First-principles data

| compound | space group | case | experiment | functional | remark | result |
|---|---|---|---|---|---|---|
| Al<sub>6</sub>PAs<sub>5</sub> | P-4m2, tetragonal | P = 1 GPa | - | DFT (r2SCAN) | - | lowest Γ-point phonon frequency excluding acoustic modes (imaginary reported as negative) 69.32 1/cm; directionally averaged lattice thermal conductivity κ<sub>L</sub> at 300 K 59.23 W m-1 K-1; κ<sub>ph</sub>(300 K) perpendicular to the c axis 67.25 W m-1 K-1; lattice thermal conductivity parallel to c (300 K) 43.20 W m-1 K-1; κ<sub>l</sub>,avg (300 K, no isotope scattering) 59.23 W m-1 K-1 |
| In3GaTe6 | R3 | - | - | DFT (PBEsol) | - | formation energy from the elements -0.17 eV atom⁻¹ |
| La<sub>2</sub>TiNbGe<sub>2</sub> | P-4m2, tetragonal | under biaxial strain of +2% in the (001) plane | - | AM05 | - | volume 22.8 Å³ per atom |
| Cu2HgPbSSe3 | Cm | - | - | DFT (PBEsol) | - | mean density of states in a window of roughly ±0.2 eV centred on E<sub>F</sub> 0.296 states/eV per atom; polycrystalline shear modulus in the Voigt-Reuss-Hill approximation 17.79 GPa; Young's modulus (Voigt–Reuss–Hill average) 48.63 GPa; Poisson's ratio (Voigt–Reuss–Hill average) 0.367; longitudinal wave velocity of the polycrystalline aggregate 3.497 km/s; polycrystalline shear wave velocity 1.601 km/s |
| barium telluride | P6<sub>3</sub>/mmc, hexagonal | - | - | DD-r2SCANH | - | calculated direct gap E<sub>g</sub>,dir 2.777 eV |
| Al<sub>2</sub>SiTe | I-42d, tetragonal | - | - | DFT (LDA) | - | hole conductivity effective mass (directional harmonic mean) 0.242 m0; polycrystalline shear modulus in the Voigt-Reuss-Hill approximation 30.52 GPa; Young's modulus (Voigt–Reuss–Hill average) 78.15 GPa; c<sub>11</sub> 86.50 GPa; c<sub>12</sub> 45.56 GPa |
| Ga3NAs2 | P3m1 | at 1.5 GPa | - | DFT (PBEsol) | - | c-axis resistivity scaling figure of merit (ρ<sub>0λ</sub>) 136.2 10⁻¹⁶ Ω m² |
| Fe<sub>2</sub>As<sub>2</sub>O<sub>7</sub> | C2/m, monoclinic | - | - | PBEsol+U | - | net magnetic moment μ 0.73 μB/atom |
| BiAsO4 | I41/a | - | - | PET-MAD-S 1.6 (machine-learned potential) | - | lowest Γ-point phonon frequency excluding acoustic modes (imaginary reported as negative) 78.67 1/cm |
| BaAg<sub>2</sub>SiSe<sub>2</sub>Te<sub>2</sub> | C2, monoclinic | - | - | DFT (r2SCAN) | - | hole conductivity effective mass (directional harmonic mean) 0.373 m0 |
| Zr<sub>2</sub>MoPd | Fm-3m, cubic | - | - | DFT (PBEsol) | - | incompressibility 165 GPa |
| Sr<sub>2</sub>Co<sub>3</sub>Ge | R-3m, rhombohedral | - | - | hybrid DFT (HSE06) | doubtful: the cell isn't fully relaxed | c<sub>44</sub> -173.5 GPa; largest local magnetic moment (spin contribution) 1.996 μB |
| Fe2P-type Pd<sub>2</sub>Ge | - | - | - | DFT (LDA) | - | volume 14.4 Å³ per atom |
| SiGe | Amm2 | - | - | DFT (PBEsol) | - | calculated direct gap E<sub>g</sub>,dir 0.497 eV |
| RbPtO<sub>6</sub>I | P312, trigonal | under biaxial strain of -1.6% in the (11-20) plane | - | N12-SX | - | calculated electronic band gap 3.94 eV |
| PtSi<sub>2</sub> | Fm-3m, cubic | - | - | hybrid DFT (HSE06) | - | volume 15.9 Å³ per atom |
| LaNi<sub>2</sub>As<sub>2</sub> | I4/mmm, tetragonal | +1.5% biaxial strain in (001), no Poisson relaxation | - | r2SCAN-L | - | mean density of states in a window of roughly ±0.2 eV centred on E<sub>F</sub> 0.560 states/eV per atom |
| ordered Sc<sub>0.5</sub>In<sub>0.5</sub>N | C2/m, monoclinic | - | - | EV93 | - | mean high-frequency relative permittivity 9.083; n<sub>avg</sub> (long-wavelength limit, mean over directions) 3.014 |
| Fe<sub>2</sub>Zn<sub>2</sub>Ge | P-3m1, trigonal | - | - | DFT (PBEsol) | - | lowest Γ-point phonon frequency excluding acoustic modes (imaginary reported as negative) 51.90 1/cm |
| ordered In<sub>0.5</sub>Ga<sub>0.5</sub>P<sub>0.5</sub>Sb<sub>0.5</sub> | R3m, rhombohedral | - | - | mBEEF | - | calculated electronic band gap 0.00 eV |
| CuRh<sub>3</sub> | I4/mmm, tetragonal | - | - | DFT (PBEsol) | - | lowest Γ-point phonon frequency excluding acoustic modes (imaginary reported as negative) 179.4 1/cm; phonon contribution to the basal-plane electrical resistivity at 300 K 9.649 μΩ-cm; c-axis electron-phonon resistivity at 300 K 26.53 μΩ-cm; λ<sub>e</sub>-ph 0.353; electronic mean free path at T = 300 K 6.035 nm |
| TaW<sub>2</sub>MoSi<sub>8</sub> | Pmmm, orthorhombic | - | - | rMS-RPBEl | - | volume 13.7 Å³ per atom |
| beta-hafnium nitride chloride | - | - | - | DFT (r2SCAN) | - | lowest Γ-point phonon frequency excluding acoustic modes (imaginary reported as negative) 107.8 1/cm; directionally averaged lattice thermal conductivity κ<sub>L</sub> at 300 K 11.47 W m-1 K-1; κ<sub>ph</sub>(300 K) perpendicular to the c axis 16.94 W m-1 K-1; lattice thermal conductivity parallel to c (300 K) 0.515 W m-1 K-1; κ<sub>l</sub>,avg (300 K, no isotope scattering) 11.93 W m-1 K-1 |
| tetragonal germanium dioxide | - | -2.25% biaxial strain in (110), no Poisson relaxation | unstrained GeO2 (rutile, P42/mnm): highest zone-centre phonon = 870 cm⁻¹ (single crystal, nonpolarized backscattering Raman) | DFT (PBEsol) | without LO-TO splitting | highest phonon wavenumber at q = 0 (without LO–TO splitting) 879 1/cm |
| ordered In<sub>0.75</sub>Al<sub>0.25</sub>As<sub>0.5</sub>Sb<sub>0.5</sub> | Cmm2, orthorhombic | ε_[010] = -0.5%, uniaxial | - | CAM-B3LYP | - | calculated direct gap E<sub>g</sub>,dir 2.811 eV |
| BeCuAlSe<sub>3</sub> | Cm, monoclinic | - | - | DFT (r2SCAN) | - | mean distance between the aluminum site and the 4 closest atoms 2.400 Å |
| Ba<sub>2</sub>GaSbO<sub>6</sub> | Fm-3m, cubic | - | - | DD-r2SCANH | - | calculated direct gap E<sub>g</sub>,dir 3.068 eV |
| ordered AgIn<sub>0.5</sub>Ga<sub>0.5</sub>O<sub>2</sub> | P-3m1, trigonal | - | - | DFT (PBEsol) | - | calculated electronic band gap 0.40 eV |
| ordered Sn<sub>0.5</sub>Ge<sub>1.5</sub>C | P3m1, trigonal | P = 2.5 GPa | - | hybrid DFT (HSE06) | - | mean density of states in a window of roughly ±0.2 eV centred on E<sub>F</sub> 0.115 states/eV per atom |
| Ta3Sn | Pm-3n | - | volume = 18.36 Å³/atom (diffraction) | DFT (r2SCAN) | - | volume 18.6 Å³ per atom |
| CaNO2Ta | P4mm, No. 99 | - | - | DFT (PBEsol) | - | polycrystalline shear modulus in the Voigt-Reuss-Hill approximation 59.30 GPa; Young's modulus (Voigt–Reuss–Hill average) 153.7 GPa; c<sub>11</sub> 325.6 GPa; c<sub>12</sub> 76.45 GPa; c<sub>13</sub> 110.0 GPa; c<sub>33</sub> 102.2 GPa |
| Ni<sub>3</sub>Pd | I4/mmm, tetragonal | - | - | BLYP | - | mean density of states in a window of roughly ±0.2 eV centred on E<sub>F</sub> 1.637 states/eV per atom; average electron speed at the Fermi level 2.443 10⁵ m/s; DOS spin polarization near E<sub>F</sub> -80.27 %; largest local magnetic moment (spin contribution) 0.738 μB |